DFT results

BaTiTe3 (P63/mmc), +2% biaxial strain in the (0001) plane
functional: PBE
volume per atom: 33.3 Å3/atom

rock-salt ZrN
functional: PBE
volume per atom: 12.1 Å3/atom
lab value: volume = 11.99 Å³/atom (diffraction)